At the PBEsol level, MgAl3B8 (Pmmm, #47) (ε_biax = +3.6% in the (001) plane, all other strains zero) shows an avg. NN distance rNN of 1.977 Å, a minimum distance from B to its nearest neighbors of 1.740 Å and a distance from boron to the furthest atom in its first coordination sphere of 1.827 Å.
At the PBEsol level, ordered Mg0.75Cd0.25F2 (C2/m, #12) (lattice parameters set to Mg3ZnF8 values) shows a calculated energy band gap of 5.3 eV.
At the PBEsol level, hcp Sn (P63/mmc) (remark: doubtful) shows an average Fermi velocity of 12.43 10⁵ m/s.
According to PBEsol, bismuth (P4/nmm, #129) (under 1 GPa pressure) has a length of lattice vector a of 4.504 Å, a lattice parameter c of 3.216 Å, a theoretical density of 10.64 g/cc, an avg. NN distance rNN of 3.204 Å, a minimum distance from Bi to its nearest neighbors of 3.204 Å and a distance from bismuth to the furthest atom in its first coordination sphere of 3.216 Å. Experiment gives Bi (A7, R-3m) at ambient pressure a density of 9.8 g/cm³ (293 K).
According to SCAN, Ga3ScAl2N6 (P31m, #157) ((0001) biaxial strain, ε = +1%) has an electron effective mass m* of 0.23 m_e.
According to GW (G0W0@PBE), TiSi3C4 (P3m1, #156) (uniaxial strain ε = -4.5% along [11-20]) has a calculated Eg^dir of 1.581 eV.
According to PBE+D3(BJ), NbWS4 (P-3m1) (-0.75% biaxial strain in the (0001) plane) has an elastic strain energy of 1.915 meV per atom and a ⟨σ∥⟩ (tension positive) of -2.084 GPa.
At the PBE+D3(BJ) level, AgInOSe (Pmm2, #25) shows an average DOS within approximately ±0.2 eV of the Fermi level of 0.226 states/eV per atom and an average Fermi velocity of 4.083 10⁵ m/s.
According to HSE06, germanium monoxide (Cmc2_1, #36) has a calculated energy band gap of 2.8 eV.
At the EAM (force field) level, hcp Ru (P63/mmc) (at 4 GPa) shows a V/N of 13 A^3/atom. In experiments on Ru (P63/mmc) at ambient pressure, the volume is 13.57 Å³/atom (diffraction).
According to r2SCAN, β-indium monoselenide has a calculated Eg^dir of 0.779 eV. In experiments on it, the band gap is 1.34 eV (as the energy of the lowest free exciton, at 17 K, by optical absorption, on a single crystal).
According to PBE, ZrSi2O6 (C222, #21) (ε_biax = +4.5% in the (010) plane, all other strains zero) has an avg. NN distance rNN of 1.702 Å, a minimum distance from O to its nearest neighbors of 1.662 Å and a distance from oxygen to the furthest atom in its first coordination sphere of 1.675 Å.
According to PBE, SnGeSiO6 (P2, #3) has a V/N of 18 A^3/atom.
According to PBEsol, a two-dimensional structure of hafnium nitride iodide (strained -2% along both in-plane axes) has a calculated Eg^dir of 2.096 eV.
According to PBE+D3(BJ), VSnTe4 (P3m1) has a magnetic moment of 0.2 μ_B/atom.
According to PBE, TlBPAs (R3m) has a density of states at the Fermi level of 0.148 states/eV per atom.